[HSE06] Ca₇BeMn₈Te₈O₄₈ (space group P3, no. 143): formation energy = -1.8 eV/atom
[r2SCAN] Hf₁₁Sn₂N₁₀ (space group P6₃/mmc, no. 194): shear modulus = 132 GPa, Young's modulus = 325 GPa
[PBEsol] stannite Ag₂CdGeSe₄: formation energy = -0.3 eV/atom
[PBEsol] Ti8C3N4 (space group R-3m): density = 5.18 g/cm³, energy above competing phases = 25 meV/atom, states at Fermi level = 0.27 per eV per atom
[r2SCAN] Mg₂Ti₅N₈ (space group C2/m, no. 12): volume = 10 Å³/atom
[r2SCAN] InReO₄ (space group I4₁/a, no. 88): mean surface energy of the equilibrium shape = 0.11 J/m², flatness of the equilibrium shape = 1, elongation of the equilibrium shape = 1.05, sphericity of the equilibrium shape = 0.93, formation energy of a 5 nm particle = -1.563 eV per atom
[r2SCAN] Sc4ZrNb3Al6 (space group P6mm), (11-22) surface: surface energy = 1.8 J/m2
[r2SCAN] Ta5GaSi3 (space group Pnma): shear modulus = 103 GPa, Young's modulus = 265 GPa
[r2SCAN] CmHf₁₆V(CN₂)₉N₁₈ (space group P3, no. 143): largest atomic moment = 6.41 μB, magnetisation = 0.00 T, lead of parallel spins over the best other order = -1 meV per magnetic atom
[r²SCAN+U] Cr4HO6 (space group R3): formation energy = -1.9 eV/atom
[HSE06] CaHg₂O₂ (space group C2/m, no. 12): calculated least direct gap = 2.71 eV
[r2SCAN] X1-Er₂SiO₅: static dielectric constant = 13
[r²SCAN (on a learned potential's structures, which DFT didn't relax again where its forces were small, with any size correction from that potential's own relaxations)] WO3 (space group P63), ion: Cu, by: interstitial, directions: 1: migration barrier for interstitial Cu along the easiest path = 0.3 eV
[r2SCAN] Pb₄PtIr₃O₁₄ (space group R-3m, no. 166): formation energy = -1.1 eV/atom
[r2SCAN] Nd₃CuO₆ (10-1) (space group C2/m, no. 12): surface energy = 0.9 J/m2
[a hybrid's calculation of manganese's light (HSE06 ΔSCF on r²SCAN+U's structure, scaled to measurement)] CsMg4Sb2O6F7 (space group P312): energy of Mn²⁺'s emission = 2.03 eV
[r²SCAN+U] SrCa2N2 (space group Ibca), (110) surface: surface energy = 0.9 J/m2
[the study of doping limits (r²SCAN+rVV10, against HSE06's band edges)] Rb2O (space group R-3m): p-type doping limit above the valence-band top = 0.21 eV, n-type doping limit below the conduction-band bottom = -0.83 eV
[r2SCAN] Ba8SnO6 (space group I4/mmm), (100) surface: adsorption energy of whole CH4 in r2SCAN = -0.17 eV
[r²SCANh] Ge₂₃N₃₂Te (space group R-3m, no. 166): formation energy = 0.0 eV/atom
[r²SCAN+U] PbCuV₂O₈ (space group C2/m, no. 12): density = 5.33 g/cm³, energy above competing phases = 51 meV/atom
[r2SCAN] Nb₆O₁₃ (space group C2/m, no. 12): bulk modulus = 176 GPa
[r²SCAN+rVV10] monoclinic Gd₂O₃ (remark: the magnetic order is undecided): largest atomic moment = 6.85 μB, magnetisation = 0.00 T, lead of parallel spins over the best other order = -4 meV per magnetic atom
[r2SCAN] YB₃O₆ (space group P6₃/mmc, no. 194): density = 2.30 g/cm³, energy above competing phases = 92 meV/atom, cohesive energy = 6.85 eV/atom
[HSEsol] La₄Cu₂O₄(SO₄)Se₂ (space group Ccce, no. 68): calculated band gap = 3.0 eV
[r2SCAN] BaBi₇V₈O₃₂ (space group P1, no. 1): density = 6.39 g/cm³, energy above competing phases = 36 meV/atom, cohesive energy = 5.21 eV/atom
[r2SCAN] Na2CaTeBr2 (space group Ibam): volume = 29 Å³/atom
[r²SCAN+rVV10, averaged at 300 K] Pb₃Zr₂TiO₉ (space group P3m1, no. 156): mean hole mass = 0.77 mₑ
[HSE06] MgZnAl2GeTe3 (space group Pc): calculated band gap = 1.9 eV
[HSE06+D3] RbW2O4F5 (space group C2/m): calculated band gap = 4.4 eV
[HSE06] MgGaAlO₄ (space group P4₁22, no. 91): calculated least direct gap = 5.60 eV, calculated band gap with spin-orbit coupling = 5.59 eV
[r2SCAN] Lu2Se3 (space group Ia-3): volume = 27 Å³/atom